Simulation summary

Calculations on CuZn2InSe4 (I-42m) with r²SCAN+rVV10 yield a V/N of 23.3 Å3/atom. With r²SCAN+rVV10, we obtain for the I interstitial in ordered Hg0.75Cd0.25Te (#215) an effective volume of one added iodine atom of 44.8 Å3 and a change in total magnetization of the cell upon insertion of one I atom of 0.00 Bohr magnetons. With r²SCAN+rVV10, we obtain for GaMg2N4P (#7) an electron effective mass m* of 0.35 m_0. With HSE06+D3, we obtain for CuInSiTe4 (#82) a magnetic moment per atom of 0.00 μB/atom. With r²SCAN, we obtain for AuBaGa (#194) a V/N of 28.5 Å3/atom. Calculations on Al2SSe2 (#9) with the study of doping limits (r²SCAN+rVV10, against HSE06's band edges) yield a p-type dopability limit above the valence band edge of 0.50 eV and an E_CBM − E_pin for n-type doping of 0.58 eV. With r²SCAN, we obtain for a (01-12) slab of Ba3Pt8Tl (#160) an E_surf of 1.01 J/m2. Calculations on Mg2SSe2Zn (#36) with r²SCAN yield a calculated E_g (direct) of 3.13 eV. Calculations on rutile-type F2Mn with r²SCAN yield a V/N of 13.0 Å3/atom. In experiments on F2Mn (P42/mnm), the volume is 13.11 Å³/atom (diffraction). Calculations on Li on Zn's site in ZnIn2GeN4 (I-42m) with r²SCAN, against HSE06's band edges yield an acceptor ionization energy ΔE_A from the valence band edge of 0.33 eV and an ionisation energy of the defect's deepest level with respect to the closer band edge of 0.33 eV. Calculations on BiSc2Te (#57) with r²SCAN yield a V/N of 26.8 Å3/atom. With r²SCAN, we obtain for the Zn interstitial in AlFe4Si3 (#123) (remark: with one Fe atom pushed out of its site, with the framework broken) a binding energy for single-Zn insertion of -7.51 eV. Calculations on La8Ir8O23(CO) (P1) (no spin) with r²SCAN yield a ρ of 9.75 g cm⁻³ and a cohesive energy of 6.09 eV/atom. Calculations on CZr2 (#166) with r²SCAN yield an E_form of -0.72 eV/atom. Calculations on a (111) slab of half-Heusler PtSnZr with r²SCAN yield an E_surf of 1.71 J/m2. Calculations on a (013) slab of TiNiSi-type MnNiSi with r²SCAN yield an E_surf of 2.05 J/m2. Calculations on BaGe2P2 (#105) with r²SCAN+rVV10 yield an E_form of -0.64 eV/atom. Calculations on a (01-11) slab of AlH2Sc2 (#164) with r²SCAN yield an E_surf of 0.98 J/m2. Calculations on a (011) slab of Sn2ThW (#62) with r²SCAN+rVV10 yield a vacuum work function of 3.51 eV. Calculations on a (100) slab of MgSe4Y2 (#227) with r²SCAN+rVV10 yield a valence band maximum below the vacuum level of 5.81 eV. Calculations on HgLi2Se4Si (#121) (face: (0 0 1)) with r²SCAN+rVV10, with faces that a learned potential relaxed and DFT didn't yield a nanoparticle formation energy ΔE_f at a size of 5 nm, using slab models relaxed only with a machine-learned interatomic potential of -0.732 eV/atom. With r²SCAN+rVV10, we obtain for BLaO6W (#4) a magnetic moment per atom of 0.00 μB/atom. Calculations on N2SnZn (#156) with r²SCAN yield a calculated E_g (direct) of 1.28 eV. With r²SCAN, we obtain for Al2Li3 (#166) an E_form of -0.19 eV/atom.